{"compound": "Ga4Al3P4As3", "space_group": "Imm2", "method": "PBEsol", "transverse acoustic velocity vT in polycrystalline form [km s⁻¹]": 3.410, "Debye temperature ΘD from the average sound velocity [K]": 406.9, "harmonic average of the effective mass of holes over crystal directions [m_0]": 0.242}
{"compound": "beta-FeSi2", "system": "(010) biaxial strain, ε = -1%", "method": "r2SCAN", "harmonic average of the effective mass of holes over crystal directions [m_0]": 0.268, "strain energy [meV per atom]": 3.231, "average in-plane stress (σxx + σyy)/2 (tensile > 0) [GPa]": -4.327, "expt.": "unstrained FeSi2 (Cmce): hole mass 0.9 m_e (multi-band fit to Udono's measured conductivity)"}
{"compound": "K2AgAsSeS3", "space_group": "Cm", "method": "MACE-MPA-0 (machine-learned potential)", "heat of formation [eV/atom]": -0.54}
{"compound": "trigonal S8SnVW2", "space_group": "P3m1, No. 156", "method": "HSE06", "calculated energy band gap [eV]": 0.00}